DFT results

| Formula | Symmetry | System | Functional | Remark | Result | measured |
|---|---|---|---|---|---|---|
| PtNi | R-3m | +1.5% biaxial strain in the (10-10) plane | LDA | - | density of states within about 0.2 eV of the Fermi level 1.648 states/eV per atom; mean Fermi velocity 3.091 10⁵ m/s; spin polarisation near the Fermi level -67.39 %; largest spin moment on one atom 0.761 μB | unstrained Ni0.5Pt0.5 (alloy, Fm-3m): ordered moment = 0.28 μB (for Ni, magnetic diffuse neutron scattering) |
| SnCuPd2 | I4/mmm | -1.5% biaxial strain in the (010) plane | WC | - | density of states within about 0.2 eV of the Fermi level 0.411 states/eV per atom; mean Fermi velocity 7.550 10⁵ m/s | - |
| Ga3Y | Pm-3m | on the lattice of YAl3 | LDA | - | theoretical band gap 0.00 eV | - |
| AuBa4LiC2O10 | I-42m | - | r2SCAN0 | - | theoretical band gap 5.16 eV | - |
| hexagonal GeSb4Te7 | - | +2.4% uniaxial strain along [1-100], other dimensions held | SOGGA | - | theoretical band gap 0.17 eV | GeSb4Te7 (amorphous): optical gap = 0.5 eV (film, optical transmission) |
| Ti2NiAg | Fm-3m | - | OFR2 | - | formation energy 0.00 eV/atom | - |
| TiMg6O8 | Fm-3m | - | PBEsol | - | lowest optical phonon at the zone centre (negative if imaginary) 191.9 cm⁻¹; mean electronic relative permittivity 3.518; long-wavelength refractive index (mean over directions) 1.876; birefringence (extraordinary less ordinary index) 0.000 | - |
| Ga2AuLa | R-3m | -1.5% biaxial strain in the (0001) plane | r2SCAN | - | lattice constant a 4.290 Å; lattice constant c 16.49 Å; density 9.011 g/cm³; mean distance to the nearest neighbour 2.740 Å; shortest distance from Ga to its first shell of neighbours 2.604 Å; longest distance from Ga to its first shell of neighbours 3.553 Å | - |
| ZnRhMg | Pm | - | HSE06 | - | density of states within about 0.2 eV of the Fermi level 0.251 states/eV per atom | - |
| Mg2Zn2STeSe2 | Pmm2 | - | PBEsol | doubtful | mean electronic relative permittivity 6.179; long-wavelength refractive index (mean over directions) 2.486 | - |
| GaAlAgKS4 | I-4 | - | HSE06 | - | formation energy -0.91 eV/atom | - |
| Pb3Zn2SeTe4 | R3m | - | HSE06 | - | volume 37.2 Å³/atom | - |
| Pt4MoV | Pmmm | - | r2SCAN | without LO-TO splitting | highest zone-center phonon 228 cm-1 | - |
| TaCo5 | Cmmm | - | LDA | doubtful: it includes the strain energy of another functional's geometry | formation energy -0.11 eV/atom | - |
| corundum-type In2O3 | R-3c | +1.5% biaxial strain in the (11-20) plane | LDA | - | theoretical smallest direct gap 1.004 eV | unstrained In2O3 (Ia-3): band gap = 2.6 eV |
| body-centered cubic Nb | - | +1.5% uniaxial strain along [001], other dimensions held | HSE06 | - | density of states within about 0.2 eV of the Fermi level 1.264 states/eV per atom; mean Fermi velocity 6.632 10⁵ m/s | - |